Formula & Space group & System & experiment & Functional & Result \\
\hline
zinc-blende BP & F-43m & - & volume = 11.77 Å³/atom (diffraction) & DFT-PBEsol & volume 11.6 Å³ per atom \\
cubic titanium carbide & - & (001) in-plane biaxial strain of +1.5% & unstrained TiC (cubic, Fm-3m): density = 4.93 g/cm³ (293 K) & DFT-PBEsol & density 4.906 g/cm³; mean distance to the nearest neighbour 2.133 Å; shortest distance from C to its first shell of neighbours 2.133 Å; longest distance from C to its first shell of neighbours 2.179 Å; strain normal to the (001) plane -0.656 % \\
tetragonal ordered AlAs$_{0.5}$Sb$_{0.5}$ & #115 & - & - & DFT-PBE & elastic Debye temperature 324.7 K \\
trigonal TaSiCSn & #156 & - & - & DFT-r2SCAN & density of states within about 0.4 eV of the Fermi level 0.613 states/eV per atom \\
trigonal In$_{2}$GaSeS$_{3}$ & #156 & +4.5% strain applied along the [11-20] axis & - & r2SCAN+D3(BJ) & density of states within about 0.2 eV of the Fermi level 0.426 states/eV per atom; energy relative to the unstrained cell 4.211 meV/atom; uniaxial stress, positive in tension 1.091 GPa \\
orthorhombic ordered Sn$_{0.5}$Ge$_{0.5}$Se$_{0.5}$Te$_{0.5}$ & #31 & - & - & rev-vdW-DF2 & longest distance from Sn to its first shell of neighbours 3.473 Å \\
trigonal Ga$_{3}$Al$_{3}$P$_{2}$As$_{4}$ & #156 & - & - & PET-OMat-S (machine-learned potential) & volume 22.7 Å³ per atom \\
orthorhombic SnSi$_{2}$CGe$_{2}$ & #44 & - & - & TPSS & formation energy 0.35 eV per atom \\
rhombohedral ordered In$_{0.25}$Ga$_{0.75}$Sb & #160 & - & - & DFT-PBE & lattice constant a 4.473 Å; lattice constant c 43.81 Å; density 5.322 g/cm³; mean distance to the nearest neighbour 2.709 Å; shortest distance from Ga to its first shell of neighbours 2.687 Å; longest distance from Ga to its first shell of neighbours 2.723 Å \\
rutile titanium dioxide & #136 & (001) in-plane biaxial strain of +0.5% & - & DFT-r2SCAN & energy relative to the unstrained cell 0.612 meV/atom; mean in-plane stress, positive in tension 1.881 GPa \\
monoclinic ordered Sn$_{0.5}$Si$_{0.5}$O$_{2}$ & #3 & (100) in-plane biaxial strain of -1.6% & - & DFT-PBEsol & lattice constant a 5.788 Å; lattice constant b 5.192 Å; lattice constant c 8.261 Å; density 4.266 g/cm³; mean distance to the nearest neighbour 1.725 Å; shortest distance from Si to its first shell of neighbours 1.635 Å \\
orthorhombic SrNbO$_{3}$ & #74 & constrained to the SrZrO$_{3}$ lattice & - & DFT-PBE & calculated band gap 0.00 eV \\